Calculations on NbZr2 in P6/mmm with SevenNet-0 (machine-learned potential) yield an atomic volume of 21.2 Å3/atom. With PBEsol, we obtain for β-Sn in I41/amd a lowest zone-centre optic mode frequency (negative when imaginary) of 42.46 cm-1. With r²SCAN, we obtain for Ir4TiHf3 in Imm2, #44 (-1% biaxial strain parallel to (100)) a density of states within about 0.2 eV of the Fermi energy of 0.612 states/eV per atom, a strain energy per atom of 4.697 meV per atom and a mean in-plane stress σ_∥ (positive = tensile) of -4.491 GPa. With PBEsol, we obtain for Hg3AsClI2 in Pm, #6 a G_VRH of 6.89 GPa, a VRH Young's modulus of 18.02 GPa, a ν_H of 0.307, an aggregate compressional wave velocity V_P of 1.872 km/s and a speed of sound (shear waves, polycrystal) of 0.987 km/s. With r²SCAN, we obtain for Sn2YLi in I4/mmm, #139 a formation energy of -0.55 eV per atom. Calculations on TaSiGe in P3212 with PET-OMat-S (machine-learned potential) (remark: without LO-TO splitting) yield a highest Γ-point phonon frequency of 347 cm-1. Calculations on Zn3Be2Se4Te in R3m, #160 (-1% biaxial strain parallel to (11-20)) with r²SCAN yield a strain energy per atom of 1.845 meV per atom and a mean in-plane stress σ_∥ (positive = tensile) of -1.380 GPa. Calculations on Pt8Co in I4/mmm, #139 (+1.5% (001) biaxial strain, out-of-plane dimension fixed) with TM yield a magnetic moment per atom of 0.41 μ_B/atom. Calculations on Zn2STe in P-4m2, #115 ([001] axis strained uniaxially by +0.8%) with PBEsol on HSE06 bands with spin–orbit coupling yield an isotropic average of the electron mobility at T = 300 K of 496.9 cm² V⁻¹ s⁻¹, a longitudinal electron mobility (parallel to stress, 300 K) of 541.3 cm² V⁻¹ s⁻¹, an average electron mobility perpendicular to the stress at 300 K of 474.7 cm² V⁻¹ s⁻¹, a hole mobility μ_h at 300 K (averaged over directions) of 161.3 cm² V⁻¹ s⁻¹, a hole mobility along the stress direction at 300 K of 93.18 cm² V⁻¹ s⁻¹ and a mean hole mobility transverse to the applied stress at 300 K of 195.4 cm² V⁻¹ s⁻¹. Calculations on La2SH4 in R-3m, #166 with PBEsol yield a Debye temperature derived from elastic moduli of 404.2 K. Calculations on rhombohedral bismuth iron oxide (-3% (0001) biaxial strain, out-of-plane dimension fixed) with PBEsol0 yield a calculated band gap E_g of 4.20 eV. Calculations on PdW3 in Pm-3n, #223 with r²SCAN yield a density of states within about 0.2 eV of the Fermi energy of 0.905 states/eV per atom. With PBEsol, we obtain for SnV in P6/mmm, #191 an atomic volume of 19.3 Å3/atom. Calculations on NiAs-type SnPt in P6_3/mmc, #194 (+1.5% (0001) biaxial strain, out-of-plane dimension fixed) with HISS (remark: without LO-TO splitting) yield a highest Γ-point phonon frequency of 195 cm-1. With HSE06, we obtain for VTaSi2 in P2/m, #10 a density of states within about 0.2 eV of the Fermi energy of 0.401 states/eV per atom and a mean magnitude of the group velocity on the Fermi surface of 7.229 10⁵ m/s. Calculations on wurtzite cadmium monoxide with HSE06 (remark: without LO-TO splitting) yield a highest Γ-point phonon frequency of 456 cm-1. As measured, CdO (rocksalt, Fm-3m) has a highest zone-centre phonon of 262 cm⁻¹ (infrared measurements). With PBEsol, we obtain for CaCu2SiS3Se in Cm, #8 a reciprocal of the direction-averaged inverse hole effective mass of 0.649 mₑ, a G_VRH of 19.13 GPa, a VRH Young's modulus of 52.43 GPa, a ν_H of 0.370 and an aggregate compressional wave velocity V_P of 4.898 km/s. Calculations on Zn3HgSe4 in P-43m, #215 with HSE06 yield a calculated E_g^dir of 1.566 eV. Calculations on NiSi2 in Fm-3m (+3.6% biaxial strain in the (111) plane, other dimensions held) with r²SCAN+rVV10 yield a density of states within about 0.2 eV of the Fermi energy of 0.293 states/eV per atom, a mean magnitude of the group velocity on the Fermi surface of 6.760 10⁵ m/s, a direction-averaged Drude plasma frequency of 5.567 eV, an unscreened plasma energy in the basal plane of 5.689 eV, an intraband plasma energy for polarisation parallel to the c axis of 5.315 eV and a directionally averaged resistivity–mean free path product of 13.11 10⁻¹⁶ Ω m². In experiments on unstrained NiSi2 (Fm-3m), the plasma energy is 4.6 eV (Drude fit to optical constants). In experiments on unstrained NiSi2 (Fm-3m), the plasma energy is 4.6 eV. With PBEsol, we obtain for AlGa2PdPt2Ti3 in Amm2, #38 a lowest zone-centre optic mode frequency (negative when imaginary) of 85.05 cm-1. With PBEsol, we obtain for PtHfSi in F-43m, #216 a lowest zone-centre optic mode frequency (negative when imaginary) of 184.6 cm-1, a mean phonon thermal conductivity κ_ph at a temperature of 300 K of 26.39 W m-1 K-1 and a lattice thermal conductivity (κ_xx + κ_yy + κ_zz)/3 at 300 K with one isotope per element of 27.21 W m-1 K-1. With LDA, we obtain for Al3InSb2Bi2 in Fmm2, #42 (remark: doubtful: it includes the strain energy of another functional's geometry) a formation energy of -0.02 eV per atom. With PBEsol, we obtain for Al4CdSb4S in R3m, #160 a formation energy of -0.24 eV per atom. Calculations on PtZr3S4Se2Te2 in P1, #1 with PET-OMat-S+D3(BJ) (machine-learned potential) yield a G_VRH of 19.51 GPa, a VRH Young's modulus of 49.01 GPa and a ν_H of 0.256.